First-principles data

According to GGA-PBEsol, a (001)-oriented surface of Ti7C2N5 (#12) (13.2 Å thin film) has a work function of 3.1 eV.

At the GGA-PBEsol level, an ultrathin sheet of HfSnSeS3 shows a work function of 6.3 eV.

At the rev-vdW-DF2 level, a (001)-oriented surface of S phase (MgCuAl2) (7.0 Å thin film) shows a work function of 4.1 eV.

According to LDA, a (111)-oriented surface of auricupride (AuCu3) (8.6 Å thin film) has a work function of 5.2 eV.

At the LDA level, a (110)-oriented surface of B2 NiAl (14.3 Å thin film) shows a work function of 4.9 eV. In experiments on it, the work function is 4.81 eV (CsCl structure (B2), (110) face, photoemission low-energy cutoff).

At the r²SCAN level, a (100)-oriented surface of Ta3WN4 (#44) (5.8 Å thin film) shows a work function of 4.6 eV.

According to GGA-PBEsol, a (10-10)-oriented surface of HfMnGe (#189) (17.0 Å thin film) has a work function of 3.8 eV.

According to GGA-PBEsol, a (10-10)-oriented film of Sr (around 7 angstroms thick, outermost strontium swapped out for barium) has a work function of 2.4 eV.